First-principles data

monoclinic zirconium oxide, Au(Zr), 1 in 8 by DD-RSH-CAM → calculated largest energy gap near the Fermi level 3.413 eV, calculated energy separation between the highest filled and lowest empty states 3.413 eV, total spin magnetic moment of the cell 1 Bohr magnetons, highest spin moment of any atom 0.493 Bohr magnetons [lab value: undoped ZrO2 (monoclinic, P21/c): band gap = 5.83 eV (direct)]
zircon-type lutetium orthovanadate (#141), Cu(V), 1 in 6 by HSE06 → calculated largest energy gap near the Fermi level 2.652 eV, calculated energy separation between the highest filled and lowest empty states 1.556 eV [lab value: undoped LuVO4 (I41/amd): band gap = 3.87 eV (luminescence excitation spectra)]
ordered Cd0.5Zn0.5I2 (#115), Br(I) (next to 2 Cd), 1 in 16 by r2SCAN+D3(BJ) → calculated largest energy gap near the Fermi level 2.700 eV, calculated energy separation between the highest filled and lowest empty states 2.700 eV
ordered Cd0.6Hg0.4Te (#8), Sb(Te) (site 2 of 5), 1 in 15 by HSE06 → calculated largest energy gap near the Fermi level 0.730 eV, calculated energy separation between the highest filled and lowest empty states 0.000 eV
Ba2TiO4 (P21/c), Na substituting for Ba (6-fold site), 1 in 8 by HISS → calculated largest energy gap near the Fermi level 3.111 eV, calculated energy separation between the highest filled and lowest empty states 3.079 eV, total spin magnetic moment of the cell 1 Bohr magnetons, highest spin moment of any atom 0.793 Bohr magnetons
ordered GaTe0.25Se0.75 (#31), Vac(Se)^× (site 1 of 3), 32-atom cell by HSE06+D3(BJ) → calculated largest energy gap near the Fermi level 0.755 eV, calculated energy separation between the highest filled and lowest empty states 0.755 eV
ZnCd6MgS8 (#111), Mg(Cd)^× (site 1 of 3), 32-atom cell by optB88-vdW → calculated largest energy gap near the Fermi level 1.621 eV, calculated energy separation between the highest filled and lowest empty states 1.621 eV
MgZn5S3Te3 (P3m1), neutral Zn vacancy (site 1 of 5), 36-atom cell by r2SCAN (remark: doubtful) → calculated largest energy gap near the Fermi level 0.676 eV
4H-SiC (P63mc), Cl substituting for C (site 1 of 2), 1 in 16 by TM → calculated largest energy gap near the Fermi level 1.105 eV, calculated energy separation between the highest filled and lowest empty states 0.000 eV [lab value: undoped SiC (4H, P63mc): band gap = 3.26 eV (300 K)]
Cd3SSe2 (#157) by HSE06 → calculated largest energy gap near the Fermi level 1.702 eV, calculated energy separation between the highest filled and lowest empty states 1.702 eV
In8Te2Se3S3 (#6) by HSE06+D3(BJ) → calculated largest energy gap near the Fermi level 1.273 eV, calculated energy separation between the highest filled and lowest empty states 1.273 eV
Mg3Zn5S8 (P3m1), neutral S interstitial, 48-atom cell by DD-r2SCANH → calculated largest energy gap near the Fermi level 3.420 eV, calculated energy separation between the highest filled and lowest empty states 3.420 eV
NpNa4O5 (#87) by TPSSh (remark: doubtful) → calculated largest energy gap near the Fermi level 2.968 eV
Ge2PtS2Te2, Vac(Ge)^× in a sheet, 35-atom cell by PBEsol (remark: doubtful) → calculated largest energy gap near the Fermi level 0.246 eV
indium vanadate-V by WC → calculated largest energy gap near the Fermi level 1.721 eV, calculated energy separation between the highest filled and lowest empty states 1.721 eV
Si (P2221), neutral Si vacancy (site 3 of 7), 72-atom cell by HSE06 → calculated largest energy gap near the Fermi level 0.532 eV, calculated energy separation between the highest filled and lowest empty states 0.532 eV [lab value: undoped Si (crystalline, Fd-3m): band gap = 1.1 eV]